Compound & Symmetry & Method & Result & experiment \\
\hline
C12H5Cl2F4Hg2NO2 & P21 & r2SCAN+rVV10 & electron occupation of the 2p subshell per nitrogen atom 1.9; mean energy of the filled nitrogen 2p states measured from the valence band edge -7.55 eV; electron occupation of the 1s subshell per hydrogen atom 0.7; mean energy of the filled hydrogen 1s states measured from the valence band edge -5.35 eV; electron occupation of the 5d subshell per mercury atom 9.8; mean energy of the filled mercury 5d states measured from the valence band edge -5.37 eV & - \\
BiInTeS2 & P21/m & r2SCAN+rVV10 & bulk modulus 31 GPa & - \\
V2ZnC MAX phase & - & r²SCAN & bulk modulus 176 GPa & - \\
MgPt7Si2 & I4/mmm & r²SCAN & mean Mg Bader volume 5.1 Å³; mean Pt Bader volume 19.2 Å³; mean Si Bader volume 7.2 Å³ & - \\
Ba4SbAsCl2 & P2/m & r2SCAN+rVV10 & mean Bader charge on barium atoms 1.37 e; mean Bader charge on antimony atoms -1.81 e; mean Bader charge on arsenic atoms -1.87 e; mean Bader charge on chlorine atoms -0.89 e & - \\
RbTh2Se6 & Immm & r2SCAN+rVV10 & magnitude of e²qQ/h at the Th site 915 MHz; highest NQR transition frequency for Th 273 MHz & - \\
Rh5Ga4Al & P4/mmm & r²SCAN & R(450 nm) 47 %; R(550 nm) 45 %; R(633 nm) 43 %; R(650 nm) 43 % & - \\
TiPt7 & I4/mmm & r²SCAN & mean Bader charge on titanium atoms 1.71 e; mean Bader charge on platinum atoms -0.24 e & - \\
La8Si5Bi & I-4 & r²SCAN & net spin moment 0.00 Bohr magnetons per atom & - \\
Ba2Hg(BO3)2 & C2/m & r²SCAN & average volume per atom 14.3 A^3/atom & - \\
Sc3Co4Al & Pmmm & r²SCAN & Fermi-level DOS projected onto Sc 3d orbitals (per eV per Sc atom) 0.18; Fermi-level DOS projected onto Co 3d orbitals (per eV per Co atom) 0.25; Fermi-level DOS projected onto Al 3p orbitals (per eV per Al atom) 0.25 & - \\
Cu2SiTe4 & I-42m & HSE06 & calculated Eg 0.00 eV & - \\
V2MoO8 & C2/m & r²SCAN & conduction-band density-of-states effective mass 0.76 m_e; effective conduction band density of states (300 K) 1.7e+19 per cm³; energy difference between the first and second conduction bands 0.66 eV; mh* 2.6 m_e; hole density-of-states effective mass 4.4 m_e; VB effective density of states at room temperature 2.3e+20 per cm³ & - \\
C6H10EuN3O11P2 & C2/c & r2SCAN+rVV10 & average volume per atom 10.4 A^3/atom & volume 10.61 Å³/atom (103 K, diffraction) \\
RbK2TbV2O8 & P-3m1 & r²SCAN & electron band mass 1.70 m_e & - \\
Ag3TcBr7 & Cm & r2SCAN+rVV10 & energy above hull (E_hull) 76 meV/atom; cohesive energy (E_coh) 2.84 eV per atom; density ρ 5.24 g cm⁻³ & - \\
Pt7InB2 & C222 & r²SCAN & density of states at the Fermi energy including spin-orbit interaction 0.41 per eV per atom & - \\
Hg2MnTe3 & P3m1 & r2SCAN+rVV10 & absolute value of the spin moment μS at the Mn site (SOC included) 4.36 μ_B & - \\
Ta3WB4 & Pm & r²SCAN & mean Ta Bader volume 12.4 Å³; mean W Bader volume 14.1 Å³; mean B Bader volume 9.2 Å³ & - \\
La2Tc2Cl & P63/mmc & r2SCAN+rVV10 & mean Bader charge on lanthanum atoms 1.37 e; mean Bader charge on technetium atoms -0.94 e; mean Bader charge on chlorine atoms -0.87 e & - \\
LaCuZn & Pmma & r²SCAN & first-neighbor distance r(Cu–Zn) 2.56 Å; first-neighbor distance r(La–Cu) 3.10 Å & - \\
VCr2Mn & Immm & r²SCAN & first-neighbor distance r(V–Cr) 2.56 Å; first-neighbor distance r(V–Mn) 2.57 Å & - \\
Na3Cd2NpS6 & C2/m & r²SCAN & formation energy from the elements -1.27 eV per atom & - \\
KH3F4 & R-3c & r²SCAN & shear modulus G 9.9 GPa; Young's modulus (Y) 25.9 GPa; Poisson's ratio σ 0.30; density ρ 2.13 g cm⁻³; bulk modulus 19.0 GPa; AU 1.1 & - \\